{"formula": "Ga2AlNP2", "sg": "P3m1", "xc": "SevenNet-0 (machine-learned potential)", "volume [Å3/atom]": 18}
{"formula": "ScPb2TaO6", "sg": "P21/c", "xc": "mTASK", "calculated VBM–CBM gap [eV]": 4.1}
{"formula": "ClEu2H3", "sg": "P-3m1", "case": "+2.4% biaxial strain in the (0001) plane, other dimensions held", "xc": "PBEsol", "magnetic moment per atom [Bohr magnetons per atom]": 2.3}
{"formula": "C6H4N2Se", "sg": "P2_1/c", "xc": "PET-OMAD-S+D3(BJ) (machine-learned potential)", "remark": "without LO-TO splitting", "ω_max(Γ) [cm-1]": 3112}
{"formula": "As2CdFr2Zn", "sg": "P-6m2", "case": "+1.5% biaxial strain in the (0001) plane", "xc": "r2SCAN", "strain energy [meV atom⁻¹]": 4.442, "average in-plane stress (tensile positive) [GPa]": 1.335}
{"formula": "HfMnAu6", "sg": "C2/m", "case": "+1.2% uniaxial strain along [010]", "xc": "HSE06", "calculated VBM–CBM gap [eV]": 0.0}
{"formula": "Al3As4PSb2", "sg": "Imm2", "xc": "PET-OMat-S (machine-learned potential)", "remark": "without LO-TO splitting", "ω_max(Γ) [cm-1]": 370}
{"formula": "Al5Cu2Ir2Ni", "sg": "Cm", "case": "-1.5% biaxial strain in the (010) plane", "xc": "r2SCAN", "density of electronic states g(E) within roughly 0.2 eV on either side of the Fermi level [states/eV per atom]": 0.369, "strain energy [meV atom⁻¹]": 6.108, "average in-plane stress (tensile positive) [GPa]": -4.776}
{"formula": "BiN2U2", "sg": "I4/mmm", "case": "+2.4% biaxial strain in the (001) plane, other dimensions held", "xc": "LDA", "density of electronic states g(E) within roughly 0.2 eV on either side of the Fermi level [states/eV per atom]": 2.029, "spin polarization around the Fermi energy [%]": 96.27, "highest spin magnetic moment among all atomic sites [Bohr magnetons]": 1.218}
{"formula": "ZrP2O6H2", "sg": "P-3m1", "xc": "r²SCAN+D3(BJ)", "volumetric mass density [g/cm3]": 3.076, "average nearest-neighbor distance [angstrom]": 1.521, "unit-cell edge length a [angstrom]": 5.459, "c-axis lattice parameter [angstrom]": 5.254, "mean first-shell distance at the H site [angstrom]": 1.389, "experiment": "a = 5.418, c = 5.579 Å (diffraction)"}
{"formula": "SnGe2C3Si2", "sg": "P1", "case": "+1.2% biaxial strain in the (001) plane", "xc": "HSE06", "calculated VBM–CBM gap [eV]": 0.6}
{"formula": "Mg2O8Sb2Sr", "sg": "R-3", "xc": "HSE06", "unit-cell edge length a [angstrom]": 5.177, "c-axis lattice parameter [angstrom]": 22.89, "volumetric mass density [g/cm3]": 4.760, "average nearest-neighbor distance [angstrom]": 1.989, "shortest O–neighbor distance in the first coordination shell [angstrom]": 1.850, "maximum first-shell O–neighbour separation r_max [angstrom]": 2.076}
{"formula": "Sc3NiZn2", "sg": "P4/mmm", "xc": "PBEsol", "volumetric mass density [g/cm3]": 5.271, "average nearest-neighbor distance [angstrom]": 2.781, "unit-cell edge length a [angstrom]": 3.218, "c-axis lattice parameter [angstrom]": 9.863, "average of the 8 shortest interatomic distances from the Ni site [angstrom]": 2.728}
{"formula": "OsTa4", "sg": "I4/m", "xc": "PBEsol", "remark": "without LO-TO splitting", "ω_max(Γ) [cm-1]": 199}
{"formula": "Al3Ta4Ti", "sg": "Fmmm", "xc": "SevenNet-l3i5 (machine-learned potential)", "remark": "without LO-TO splitting", "ω_max(Γ) [cm-1]": 328}
{"formula": "PtFe6Ni7", "sg": "P4/mmm", "case": "at 1.5 GPa", "xc": "PET-OMat-S (machine-learned potential)", "volume [Å3/atom]": 12}
{"formula": "Ca6O2SiSn", "sg": "P4/mmm", "case": "P4/mmm order with 67% unlike pairs", "xc": "r2SCAN", "calculated VBM–CBM gap [eV]": 0.2}
{"formula": "Cr2Ir", "sg": "Fd-3m", "case": "+1% biaxial strain in the (001) plane", "xc": "TM", "volume [Å3/atom]": 12}
{"formula": "InSbF6", "sg": "C2/m", "case": "+3% uniaxial strain along [100]", "xc": "PET-MAD-S 1.6 (machine-learned potential)", "volume [Å3/atom]": 18}
{"formula": "CH3N3O2Se", "sg": "P-1", "case": "on the lattice of CH3N3O2S", "xc": "LDA", "calculated direct band gap [eV]": 3.635}
{"formula": "Ge2Si11C", "sg": "Imm2", "xc": "MACE-MPA-0 (machine-learned potential)", "volume [Å3/atom]": 19}
{"formula": "Mn3Ru4Zn", "sg": "R-3m", "xc": "r2SCAN", "remark": "doubtful", "E_f [eV per atom]": -0.1}
{"formula": "BaLaNiPO6", "sg": "Cm", "xc": "PBEsol", "remark": "doubtful", "m_e* [m_0]": 1.93}
{"formula": "Ta6CrMo5", "sg": "Immm", "case": "+3% biaxial strain in the (010) plane, other dimensions held", "xc": "HSE06", "density of electronic states g(E) within roughly 0.4 eV on either side of the Fermi level [states/eV per atom]": 0.738, "strain energy [meV atom⁻¹]": 46.83, "average in-plane stress (tensile positive) [GPa]": 14.41}